Sr2FeMoO6 (I4/m): theory against experiment

### Density
| source | value | notes |
|---|---|---|
| r²SCAN | 5.73 g/cm³ | calculated |
| GGA-PBE | 5.59 g/cm³ | calculated |
| r2SCAN+U | 5.71 g/cm³ | calculated |
| measured | 5714 kg/m³, or 5.714 g/cm³ | tetragonal double perovskite |

### Lattice constant c
| source | value | notes |
|---|---|---|
| r²SCAN | 7.933 Å | calculated |
| measured | 7.896 Å | tetragonal double perovskite, polycrystal, X-ray Rietveld refinement |
| measured | 7.925 Å | rock-salt-ordered double perovskite |

### Band gap
| source | value | notes |
|---|---|---|
| GGA-PBEsol | 0.00 eV | calculated |
| LDA | 0.00 eV | calculated |
| WC | 0.00 eV | calculated |
| mBEEF | 0.00 eV | calculated |
| HSE | 0.00 eV | calculated |
| PBEsol+DMFT | 0.00 eV | calculated |
| GGA-PBE | 0.00 eV | calculated |
| r²SCAN | 0.00 eV | calculated |
| PBEsol+SOC | 0.00 eV | calculated |
| r2SCAN+U | 0.00 eV | calculated |
| measured | 0 eV | tetragonal double perovskite, metallic, no gap |

### Lattice constant a
| source | value | notes |
|---|---|---|
| r²SCAN | 5.558 Å | calculated |
| measured | 5.57 Å | tetragonal |
| measured | 5.571 Å | double perovskite, tetragonal I4/m, polycrystal, 298 K, 78.07% Fe/Mo order, XRD Rietveld |

### Net moment
| source | value | notes |
|---|---|---|
| PBEsol+SOC | 0.4 μB/atom | calculated |
| r²SCAN | 0.4 μB/atom | calculated |
| GGA-PBE | 0.4 μB/atom | calculated |
| WC | 0.4 μB/atom | calculated |
| LDA | 0.4 μB/atom | calculated |
| r2SCAN+U | 0.4 μB/atom | calculated |
| HSE | 0.4 μB/atom | calculated |
| GGA-PBEsol | 0.4 μB/atom | calculated |
| mBEEF | 0.4 μB/atom | calculated |
| measured | 0.36 μB | saturation moment per atom, low temperature |
| measured | 0.3 μB | saturation moment per atom, magnetization |
| measured | 0.38 μB | saturation moment per atom, B-site ordered tetragonal double perovskite, ceramic, 5 K, SQUID magnetometry |